Simulation summary

| Crystal | Symmetry | Method | Mean atomic volume [Å³ per atom] | experiment |
|---|---|---|---|---|
| TlInF6 | R-3, no. 148 | optB86b-vdW | 15 | - |
| LiBeN | P21/c | r²SCAN | 8 | volume = 8.58 Å³/atom (diffraction) |
| TlZn2Ga3S8 | P-4 | r²SCAN+rVV10 | 22 | - |
| Ba3AlN3 | P63/m, no. 176 | r²SCAN | 23 | - |